Formula	Space group	System	Functional	Result	lab value
Li8SeS3	Pm-3m	-	GGA-PBEsol	bulk modulus B 40 GPa	-
CoMoSi4	P4/mmm	-	GGA-PBEsol	density of states within about 0.2 eV of the Fermi energy 0.229 states/eV per atom; Voigt–Reuss–Hill shear modulus 132.4 GPa; Young's modulus (Voigt–Reuss–Hill average) 327.3 GPa; elastic constant C11 340.0 GPa; elastic constant C12 140.0 GPa; elastic constant C13 103.1 GPa	-
CsNaS	P4/nmm	at 1 GPa	PET-MAD-S 1.6 (machine-learned potential)	volume 28.7 A^3/atom	CsNaS (P4/nmm) at ambient pressure: volume = 30.43 Å³/atom (diffraction)
TiCd	P4/nmm	+2% biaxial strain in the (001) plane	rev-vdW-DF2	volume 19.0 A^3/atom	unstrained TiCd (P4/nmm): volume = 18.88 Å³/atom (diffraction)